According to DFT-r2SCAN, RuO2 (P42/mnm) has an a-axis lattice constant of 4.479 Å and a unit cell dimension c of 3.108 Å. Experimentally, RuO2 (P42/mnm) has a = 4.492, c = 3.107 Å (rutile, Guinier X-ray diffraction).
According to SevenNet-0 (machine-learned potential), RbNaLi2O2 (Pmn2_1, No. 31) has a formation energy from the elements of -1.4 eV/atom.
At the DFT-PBEsol level, the (100) surface of AuPb2Sn2 (Aea2) (10.4 Å film) shows an E_vac − EF of 3.9 eV.
According to DFT (LDA), Zr_Hf in HfNbC2 (P4/mmm, No. 123) (1/8 substitution) (remark: doubtful: it includes the strain energy of another functional's geometry) has a substitution energy E_sub of 0.3 eV.
According to DFT-PBEsol, BaSr2PbO (P4/mmm) has a calculated band gap of 0.0 eV.
At the DFT-PBEsol level, a (010)-oriented film of BaSnS2 (about 12 Å thick, with calcium in place of the outermost barium) shows a VBM depth below vacuum of 4.4 eV.
According to revPBE+D3(BJ), the (001) surface plane of LiAlO2 (lithium aluminium oxide) (P4_12_12, No. 92) (d_slab = 7.8 Å) has a calculated band gap of 3.9 eV.
According to PBEsol+D3, the (11-20) CsLuS2 surface (P6_3/mmc, No. 194) (d_slab = 3.9 Å) has an E_vac − E_CBM of 1.9 eV.
According to DFT-PBEsol, a neutral Al-on-Pt antisite in Pt2Al3 (P-3m1) (30-atom cell) has an electronic DOS in a window of about ±0.4 eV centered on the Fermi energy of 0.190 states/eV per atom.
According to PET-OMat-S (machine-learned potential), Nb4CN4 (I4/m) has a bulk modulus B of 221 GPa.
According to DFT-PBE, neutral V_Zn in C15 ZrZn2 (Fd-3m, No. 227) (24 atoms/cell) has an average nearest-neighbor outward relaxation at the defect site of -0.072 Å and a maximum change in position of a host atom of 0.076 Å.
At the DFT-PBE level, a neutral Sb-on-Ga antisite in CuAu-ordered InGaSb2 (P-4m2) (32-atom cell) shows a calculated energy gap between occupied and unoccupied states of 0.000 eV.
According to DFT-PBE, the (110) Ir4ZnAlB4 surface (C2/m, No. 12) (d_slab = 11.3 Å) has an E_vac − EF of 4.4 eV.
At the DFT-PBE level, the (11-20) CoNiSi4 surface (R-3m, No. 166) (d_slab = 5.7 Å) shows an electronic DOS in a window of about ±0.2 eV centered on the Fermi energy of 0.588 states/eV per atom.
According to PBE+D3, neutral Li_i in MgO (magnesium monoxide) (R-3m, No. 166) (-2.4% biaxial (111) strain, 32-atom supercell, Mg-rich conditions) (remark: doubtful: it includes the strain energy of another functional's geometry) has an E_f of 5.3 eV.
At the DFT-PBEsol level, neutral V_In in InGaZnO4 (indium gallium zinc oxide) (R3m, No. 160) (28 atoms/cell) shows a total spin magnetic moment of the cell of 3 μ_B and a maximum spin magnetic moment on a single atom of 0.442 μ_B.
According to DFT-HSE06, an isolated sheet of BiSbSeTe2 (P2/m, No. 10) (1 ML) has a VBM depth below vacuum of 5.4 eV.
According to DFT-PBE, Cd substituting for Mn in MnS (R-3m) (1 in 14) has a substitution energy E_sub of 0.4 eV.
At the DFT-r2SCAN level, a neutral N vacancy (site 3 of 4) in Sc5AlN6 (P2/m) (24-atom cell, from the pure elements) shows an E_f of 4.0 eV.
According to DFT-PBEsol, neutral V_Al (next to 1 Ag, 6 Al, 1 Co and 3 Cu) in CoAgCu2Al6 (P3m1, No. 156) (30-atom supercell, elemental reference states) (remark: doubtful) has an E_f of 1.5 eV.
According to PET-OMAD-S (machine-learned potential), the (11-20) surface of Li3Ga2 (R-3m) (8.7 Å film) has a surface energy σ of 0.7 J/m^2.
At the DFT-PBEsol level, the (101) surface of theta-Al2Cu (I4/mcm) (3.7 Å film) shows a surface energy σ of 1.4 J/m^2.
According to DFT-PBE, YPt2Si2 (P4/nmm) has a V/N of 17 Å³ per atom.
According to DFT-PBEsol, the (010) Ge5C3 surface (Cm, No. 8) (d_slab = 6.7 Å) has a surface energy σ of 0.4 J/m^2.
According to DFT (LDA), FePd3 (Pmmm, No. 47) has a magnetic moment per atom of 1.0 μ_B/atom. Experiment gives FePd3 (Pm-3m) a saturation moment per atom of 1.147 μB (experimental moment per unit cell).
At the r2SCAN+rVV10 level, the (110) surface of CoNiSi2 (Pmm2) (4.3 Å film) shows a magnetic moment per atom of 0.2 μ_B/atom.
At the DFT (LDA) level, F_O (4-fold site) in H2FeSO5 (C2/c, No. 15) (1/20 substitution) shows a total spin magnetic moment of the cell of 15 μ_B and a maximum spin magnetic moment on a single atom of 3.413 μ_B.
At the DFT-PBEsol level, the (11-20) ordered MnS0.5Te0.5 surface (R3m, No. 160) (d_slab = 8.3 Å) (remark: doubtful) shows an electronic DOS in a window of about ±0.2 eV centered on the Fermi energy of 0.308 states/eV per atom and a spin polarisation near the Fermi level of -20.42 %.
At the DFT-r2SCAN level, a (11-20) film of In2PSb (about 8 Å thick (on the ordered crystal's own axes), with N for the outermost P) (remark: doubtful) shows an E_vac − EF of 4.5 eV.
According to PBE+D3(BJ), neutral V_Mo in molybdenite (moly disulfide) (P6_3/mmc, No. 194) (24 atoms/cell) (remark: doubtful: the moment doesn't fit the electron count, so bands are partly filled on this k-mesh) has a total spin magnetic moment of the cell of 1.836 μ_B and a maximum spin magnetic moment on a single atom of 0.244 μ_B.
At the DFT-r2SCAN level, neutral V_Ge (next to 1 C) in Ge3C (P6_3mc, No. 186) (32 atoms/cell) (remark: doubtful) shows an electronic DOS in a window of about ±0.4 eV centered on the Fermi energy of 0.180 states/eV per atom.
According to DFT-PBE, the (010) baddeleyite-type hafnium(IV) oxide surface (d_slab = 5.2 Å) has a VBM depth below vacuum of 3.6 eV.